A magnesium dopant on an indium site (Mg_In) in Cs2RbInI4 [P2/m] (1 in every 4 substituted) was studied in HSE06, where its calculated widest gap near the Fermi level equals 2.097 eV, its calculated gap between filled and empty levels equals 1.191 eV, its net spin moment of the cell equals 1 μB and its largest spin moment on one atom equals 0.586 μB. Within evGW0@PBEsol, W2Se3Te [P-6m2] is found to have a calculated widest gap near the Fermi level of 1.205 eV and a calculated gap between filled and empty levels of 1.205 eV. Within HSE06+D3(BJ), a tellurium dopant on a bromine site (Te_Br) (site 3 of 3) in Sc2H2ClBr3 [P3m1] (1 in every 12 substituted) is found to have a calculated widest gap near the Fermi level of 2.253 eV, a calculated gap between filled and empty levels of 0.000 eV, a net spin moment of the cell of 1 μB and a largest spin moment on one atom of 0.542 μB. Within HSE06, B2NP [R3m] is found to have a calculated widest gap near the Fermi level of 1.111 eV and a calculated gap between filled and empty levels of 1.111 eV. Neutral antisite hafnium on the magnesium sublattice (Hf_Mg) in magnesium hafnate (MgHfO3) [R-3] (40-atom simulation cell) was studied in LDA, where its calculated widest gap near the Fermi level equals 4.346 eV and its calculated gap between filled and empty levels equals 0.176 eV. In2CrTeO8 [Cmmm] was studied in HSE06 (remark: doubtful), where its calculated widest gap near the Fermi level equals 2.067 eV. Within HSE06, Na substituting for Hg in HgTe [P3221] (1 in 12) is found to have a calculated widest gap near the Fermi level of 0.960 eV and a calculated gap between filled and empty levels of 0.000 eV. As measured, undoped HgTe (zincblende, F-43m) has a band gap of 0.0 eV (298 K, zero-gap, direct). Within DD-r²SCANH, the neutral zinc vacancy (V_Zn) (site 2 of 4) in Zn7SSe6 [Imm2] (28-atom simulation cell) (remark: doubtful: the moment doesn't fit the electron count, so bands are partly filled on this k-mesh) is found to have a calculated widest gap near the Fermi level of 1.897 eV, a calculated gap between filled and empty levels of 0.000 eV, a net spin moment of the cell of 1 μB and a largest spin moment on one atom of 0.256 μB. Within DD-r²SCANH, Ga2SeTe2 [Cc] is found to have a calculated widest gap near the Fermi level of 2.215 eV and a calculated gap between filled and empty levels of 2.215 eV. Experiment gives Ga2SeTe2 (defect zincblende, vacancies without long-range order, F-43m) a band gap of 1.27 eV (optical transmission and reflectance). Within HSE06+D3(BJ), a selenium dopant on a tellurium site (Se_Te) (site 4 of 4) in TiGeTe4 [Cmc2_1] (1 in every 24 substituted) is found to have a calculated widest gap near the Fermi level of 0.605 eV and a calculated gap between filled and empty levels of 0.605 eV. An iodine dopant on a selenium site (I_Se) (6-fold site) in SrCaMnSe3 [Cmcm] (1 in every 18 substituted) was studied in HISS (remark: not the ground state), where its calculated widest gap near the Fermi level equals 2.368 eV, its calculated gap between filled and empty levels equals 0.258 eV, its net spin moment of the cell equals 29 μB and its largest spin moment on one atom equals 4.491 μB. Within HSE06, Cd5HgSeTe5 [P3m1] is found to have a calculated widest gap near the Fermi level of 0.890 eV and a calculated gap between filled and empty levels of 0.890 eV.